How well do first-principles methods describe Pu3Pd4 (R-3)?

Volume
- calculated, r2SCAN meta-GGA: 21.53 Å³/atom
- expt.: 21.09 Å³/atom (diffraction)